Calculated properties

r2SCAN meta-GGA gives Nb$_{12}$Al$_{5}$SiC$_{6}$ (P$\bar{6}$2m, hexagonal) a cell volume per atom of 14.4 Å^3/atom.

PET-OMAD-S (machine-learned potential) gives InGa$_{3}$Al$_{4}$As$_{8}$ (C2, monoclinic) a cell volume per atom of 23.5 Å^3/atom.

r2SCAN meta-GGA gives AcOCl (actinium oxychloride) (P4/nmm, tetragonal) a cell volume per atom of 21.5 Å^3/atom. When AcOCl (P4/nmm) is measured, the volume is 21.31 Å³/atom (diffraction).

rVV10 predicts that YbOBr (ytterbium oxide bromide) (P4/nmm, tetragonal) has a cell volume per atom of 20.1 Å^3/atom. As measured, it has a volume of 19.84 Å³/atom (diffraction).

PET-MAD-S 1.6 (machine-learned potential) gives La$_{3}$RhSe$_{2}$ (I4/mmm, tetragonal) a cell volume per atom of 27.7 Å^3/atom.

DFT (PBEsol) gives Sc$_{5}$Co$_{4}$Sn (P4/mmm, tetragonal) a cell volume per atom of 16.0 Å^3/atom.

r2SCAN meta-GGA predicts that La$_{6}$Ag$_{3}$Au (Amm2, orthorhombic) has a cell volume per atom of 29.3 Å^3/atom.

r2SCAN meta-GGA gives AgAuAl$_{2}$O$_{4}$ (C2/m, monoclinic) a cell volume per atom of 11.1 Å^3/atom.

r2SCAN meta-GGA predicts that BaZn$_{2}$AlGe (I4mm, tetragonal) has a cell volume per atom of 22.0 Å^3/atom.

r2SCAN meta-GGA predicts that Y$_{2}$PdCuAl$_{4}$ (Amm2, orthorhombic) has a cell volume per atom of 18.5 Å^3/atom.

r2SCAN+D3(BJ)-ATM gives Zn$_{4}$SSe$_{3}$ (P3m1, trigonal) a cell volume per atom of 21.7 Å^3/atom.

DFT (PBEsol) gives RaAlSiH (P3m1, trigonal) a cell volume per atom of 21.7 Å^3/atom.

DFT (PBEsol) gives CaZnCl$_{4}$ (I4$_{1}$/a, tetragonal) a cell volume per atom of 22.7 Å^3/atom.

WC gives KHBr$_{2}$ (I4/mcm, tetragonal) a cell volume per atom of 27.3 Å^3/atom.

SevenNet-l3i5 (machine-learned potential) gives Li3TaO4 (C2/m) a cell volume per atom of 9.7 Å^3/atom. Experiment gives Li3TaO4 (C2/c) a volume of 9.39 Å³/atom (diffraction).

r2SCAN meta-GGA gives CsRbSn$_{2}$Bi$_{2}$ (Cm, monoclinic) a cell volume per atom of 42.7 Å^3/atom.

DFT-LDA gives Li$_{8}$O$_{2}$Br$_{3}$Cl (Amm2, orthorhombic) a cell volume per atom of 13.5 Å^3/atom.

LAK gives GaAlSi₂O₆ (P31m) a cell volume per atom of 11.5 Å^3/atom.

DFT-LDA predicts that SiTe (silicon monotelluride) (Cmc2$_{1}$, orthorhombic) has a cell volume per atom of 26.7 Å^3/atom.

SevenNet-0 (machine-learned potential) predicts that InAl$_{5}$ (P4/mmm, tetragonal) has a cell volume per atom of 18.3 Å^3/atom.

HSE06 hybrid DFT predicts that CuHfNS (R$\bar{3}$m, rhombohedral) has a cell volume per atom of 14.1 Å^3/atom.

DFT (PBEsol) predicts that LaPb (I4$_{1}$/amd, tetragonal) has a cell volume per atom of 30.6 Å^3/atom.

PET-OMat-S (machine-learned potential) gives Al$_{5}$As$_{4}$Sb (C2/m, monoclinic) a cell volume per atom of 19.8 Å^3/atom.

HSE06 hybrid DFT gives ScPd$_{6}$Pb$_{2}$ (P$\bar{6}$2m, hexagonal) a cell volume per atom of 17.6 Å^3/atom.

SCAN+rVV10 gives Pt$_{2}$Se$_{3}$S (P$\bar{3}$m1, trigonal) a cell volume per atom of 20.8 Å^3/atom.

r2SCAN+rVV10 gives FeTi$_{2}$Si$_{2}$ (P4/mbm, tetragonal) a cell volume per atom of 13.9 Å^3/atom.

MACE-MPA-0 (machine-learned potential) predicts that Ta$_{3}$NbAu$_{2}$ (Fmm2, orthorhombic) (remark: doubtful: it relaxed to a cell whose proportions differ from the given one's by over 8%) has a cell volume per atom of 18.4 Å^3/atom.

r2SCAN meta-GGA predicts that Pd$_{3}$Ni$_{3}$Ge$_{2}$Si (P$\bar{6}$2m, hexagonal) has a cell volume per atom of 13.0 Å^3/atom.

Stillinger-Weber (force field) predicts that Cd$_{3}$S$_{2}$Te (Fdd2, orthorhombic) has a cell volume per atom of 27.6 Å^3/atom.

SevenNet-l3i5 (machine-learned potential) predicts that Co4Pd2PtMn2 (C2/m) has a cell volume per atom of 13.1 Å^3/atom.

SCAN+rVV10 gives PbRuO$_{3}$ (P2$_{1}$/m, monoclinic) a cell volume per atom of 13.0 Å^3/atom.

r2SCAN meta-GGA gives Sc$_{3}$PdGe$_{3}$ (C2/m, monoclinic) a cell volume per atom of 18.4 Å^3/atom.